infinite-layer SrFeO2 (P4/mmm), spins ferromagnetic | GGA-PBE | average DOS within approximately ±0.4 eV of the Fermi level 0.479 states/eV per atom | spin polarization near EF -67.35 % | largest local spin magnetic moment μ_spin 2.958 μB [experimental value: SrFeO2 (P4/mmm): ordered moment = 3.6 μB (for Fe, 10 K, neutron powder diffraction)]
MoNb2Se8W (Pmm2), (010) in-plane biaxial strain of +0.5% | rev-vdW-DF2 | average DOS within approximately ±0.4 eV of the Fermi level 0.561 states/eV per atom | strain energy per atom 0.715 meV per atom | mean in-plane stress (negative in compression) 0.980 GPa
AgCuO4 (Imma) | DFT-LDA | average DOS within approximately ±0.4 eV of the Fermi level 0.741 states/eV per atom | largest local spin magnetic moment μ_spin 0.007 μB
NbSSe7W3 (P3m1), uniaxial strain ε = +2% along [1-100] | GGA-PBE (remark: doubtful) | average DOS within approximately ±0.4 eV of the Fermi level 0.209 states/eV per atom